First-principles data

DFT (r2SCAN) gives V3MoCu2O8 [C2/m] a theoretical k-mesh bandgap (can be wider than the actual bandgap, values under 0.1 eV given as 0) of 0.00 eV.
DFT (PBEsol) predicts that MgZn3Se4 [Pm] has a heat of formation of -0.79 eV per atom.
In experiments on FeCr2S4 (Fd-3m) at ambient pressure, the volume is 17.85 Å³/atom (diffraction). DFT (PBE) gives spinel FeCr2S4 (P = 8 GPa) a volume of 15.9 Å³/atom.
In experiments on NbP (I41md), the highest zone-centre phonon is 391 cm⁻¹ (single crystal, Raman at room temperature). DFT (PBEsol) gives NbP [I41md] (remark: without LO-TO splitting) a maximum zone-center phonon frequency (no LO-TO splitting) of 391 cm⁻¹.
GW (G0W0 from PBE) predicts that LiPF4 [P-43m] has a theoretical Eg (direct) of 6.466 eV.
DFT (PBE) gives Li4Mg2PbSn [R-3m] (uniaxial strain ∥ [0001]: -1.5%) a density of states within about 0.2 eV of the Fermi energy of 0.226 states/eV per atom, a strain energy of 1.485 meV per atom and a uniaxial stress (+ tensile, − compressive) of -1.489 GPa.
DFT (PBEsol) predicts that WMoO6 [P4/nmm] (+1% (110) biaxial strain) (remark: without LO-TO splitting) has a maximum zone-center phonon frequency (no LO-TO splitting) of 1028 cm⁻¹.
DFT (PBEsol) predicts that rock-salt ScN [Fm-3m] (-1.5% (001) biaxial strain) has a frequency of the lowest Γ-point optical mode (negative values denote imaginary frequencies) of 270.7 cm⁻¹.
DFT (LDA) predicts that Pd2GeSi [Cm] has a density of states within about 0.4 eV of the Fermi energy of 0.261 states/eV per atom.
DFT (PBEsol) gives NiCu [P63/mmc] a crystal density of 9.441 g/cm³, a mean nearest-neighbour distance of 2.467 angstrom, a cell parameter a of 2.467 angstrom, a cell parameter along the c axis of 8.161 angstrom and an average of the 12 shortest interatomic distances from the Ni site of 2.477 angstrom.
Measurements on ZrFe2 (Fd-3m) find a longitudinal speed of sound of 5.674 km/s (polycrystal, 99.1% dense, ultrasonic), a transverse speed of sound of 3142 m/s, or 3.142 km/s (C15 Laves, polycrystal, 0.9% porosity, ultrasonic pulse-echo) and a Debye temperature of 432 K (polycrystal, from elastic constants, from sound velocities). SevenNet-0 (machine-learned potential) predicts that C15 ZrFe2 has a polycrystalline longitudinal sound velocity of 5.333 km/s, an isotropic aggregate VS of 2.645 km/s and a Debye temperature ΘD from the average sound velocity of 361.7 K.
MACE-MPA-0 (machine-learned potential) predicts that CdZn3Sn2O8 [Imm2] has a frequency of the lowest Γ-point optical mode (negative values denote imaginary frequencies) of 73.88 cm⁻¹.